Simulation summary

Task: estimate the r2SCAN result for Al1 C8 Ta7 (space group Fm$\bar{3}$m, no. 225).
Answer: volume 10.9 Å³ per atom

Task: estimate the PBEsol result for Cu6 F24 Li1 Tl8 Y1 (space group Pm$\bar{3}$, no. 200).
Answer: volume 14.4 Å³ per atom

Q: What does r2SCAN give for Li5Ru4O12 (space group P2/m)?
A: The volume is 10.4 Å³ per atom.

Q: What does r2SCAN give for TlPt2Se3 (space group P-3m1)?
A: The volume is 24.2 Å³ per atom.

Q: What does HSE06+D3 give for chalcopyrite cadmium silicon arsenide?
A: The volume is 23.0 Å³ per atom.

Q: What does vdW-DF-cx give for Cs2 Ge1 La2 Te2 (space group R$\bar{3}$m, no. 166)?
A: The volume is 44.4 Å³ per atom.

Task: estimate the HSE06 result for Rb2Zn2O3 (space group P21/c).
Answer: volume 16.0 Å³ per atom

Q: What does r²SCANh give for B3 Li1 N1 (space group P$\bar{3}$m1, no. 164)?
A: The volume is 7.8 Å³ per atom.

Q: What does r2SCAN give for Mn1 Mo2 O12 Sc2 (space group Pbcn, no. 60)?
A: The volume is 17.2 Å³ per atom.

Task: estimate the PBEsol result for BaPd (space group P63/mmc).
Answer: volume 29.6 Å³ per atom

Q: What does r2SCAN give for O8 Pb1 Sn3 (space group Immm, no. 71)?
A: The volume is 12.6 Å³ per atom.

Q: What does r2SCAN give for half-Heusler HfRhAs?
A: The volume is 18.3 Å³ per atom.

Q: What does r²SCAN+rVV10 give for In5 K1 Se10 Tl4 (space group I4/mcm, no. 140)?
A: The volume is 27.9 Å³ per atom.

Task: estimate the LDA result for C4 Sn3 Ta2 Ti4 (space group P$\bar{6}$m2, no. 187).
Answer: volume 13.8 Å³ per atom

Task: estimate the vdW-DF3-opt2 result for Cu1 F6 Nb8 S16 Si2 (space group P3m1, no. 156).
Answer: volume 18.8 Å³ per atom

Task: estimate the HSE06 result for Dy2 Ge1 Mg1 O6 (space group P2$_1$/c, no. 14).
Answer: volume 10.9 Å³ per atom

Q: What does r2SCAN give for Bi1 Mn3 Pd6 (space group P2$_1$/m, no. 11)?
A: The volume is 15.9 Å³ per atom.

Task: estimate the HSE06 result for Ga2 Li3 N3 (space group P3m1, no. 156).
Answer: volume 9.9 Å³ per atom

Q: What does r2SCAN give for rhombohedral aluminum carbide?
A: The volume is 11.4 Å³ per atom.
As measured, it has a volume of 11.42 Å³/atom (diffraction).

Task: estimate the r²SCAN+rVV10 result for Be3 Ti1 (space group R$\bar{3}$m, no. 166).
Answer: volume 10.2 Å³ per atom

Q: What does r2SCAN give for Al1 Bi1 Na1 Re1 Ru2 Ti3 (space group I$\bar{4}$m2, no. 119)?
A: The volume is 18.2 Å³ per atom.

Q: What does r²SCAN+rVV10 give for As1 In6 P5 (space group C222, no. 21)?
A: The volume is 25.9 Å³ per atom.

Task: estimate the HSE06+D3 result for As1 P3 S6 (space group P$\bar{1}$, no. 2).
Answer: volume 21.2 Å³ per atom

Q: What does r2SCAN give for Cu1 Ge1 P1 S1 (space group Pca2$_1$, no. 29)?
A: The volume is 18.7 Å³ per atom.